{"compound": "Ag3Zn2F7", "space_group": "I4/mmm", "method": "HSE06 hybrid DFT", "calculated smallest direct gap [eV]": 3.605}
{"compound": "perovskite cadmium metatitanate", "space_group": "No. 62", "system": "+1.6% uniaxial deformation along [001], cell otherwise fixed", "method": "evGW0@r2SCAN", "calculated smallest direct gap [eV]": 3.795, "median photon energy hν for optical transitions [eV]": 6.973, "experiment": "unstrained CdTiO3 (Pnma): band gap 2.8 eV (powder, diffuse reflectance)"}
{"compound": "BeCaO₂", "space_group": "No. 122", "method": "HSE06 hybrid DFT", "calculated smallest direct gap [eV]": 6.701}
{"compound": "γ-trisilicon tetranitride", "space_group": "No. 227", "system": "+1.6% uniaxial deformation along [110], cell otherwise fixed", "method": "GFN1-xTB (tight binding)", "calculated smallest direct gap [eV]": 4.314, "experiment": "unstrained Si3N4 (c (cubic), Fd-3m): band gap 4.8 eV"}
{"compound": "SrYAgSe3", "space_group": "Cmcm", "system": "+1.5% biaxial strain in the (100) plane", "method": "HSE06 hybrid DFT", "calculated smallest direct gap [eV]": 2.426}
{"compound": "Mg2Cd2ZnSe5", "space_group": "Cm", "method": "r2SCAN meta-GGA", "calculated smallest direct gap [eV]": 1.965}
{"compound": "orthorhombic tridymite (silicon(IV) oxide)", "space_group": "No. 20", "method": "DFT (PBEsol)", "calculated smallest direct gap [eV]": 5.616, "experiment": "SiO2 (P42/mnm): optical gap 8.75 eV (single crystal, 290 K, optical absorption threshold)"}
{"compound": "Ag₂GeTe₃", "space_group": "No. 36", "method": "LAK", "calculated smallest direct gap [eV]": 0.470}